[HSE06] Ag3 As1 O4 (R3c), -0.5% uniaxial strain along [11-20]: theoretical band gap E_g = 1.29 eV; vs experiment: unstrained Ag3 As1 O4 (P-43n): band gap 1.55 eV (powder, diffuse reflectance)
[HSE06] Au3 Ga2 Sr1 (P6/mmm): theoretical band gap E_g = 0.00 eV
[rSCAN] H2 O2 Te1 (P4/mmm), on the lattice of TeO2F2: theoretical band gap E_g = 1.73 eV
[LDA] Nb1 Pt4 Se8 Te2 (P3m1), at 0.5 GPa: theoretical band gap E_g = 0.00 eV
[HSE06] KScO2 (P63/mmc), at 10 GPa: theoretical band gap E_g = 5.54 eV
[PBEsol] As1 In6 P3 Sb2 (P3m1), +2% uniaxial strain along [0001], other dimensions held: theoretical band gap E_g = 0.00 eV
[revTPSS] Cs5AuCl4 (C2/m): theoretical band gap E_g = 3.71 eV
[PBEsol] Ba1 Pt1 S6 Te1 (P-31m): theoretical band gap E_g = 0.00 eV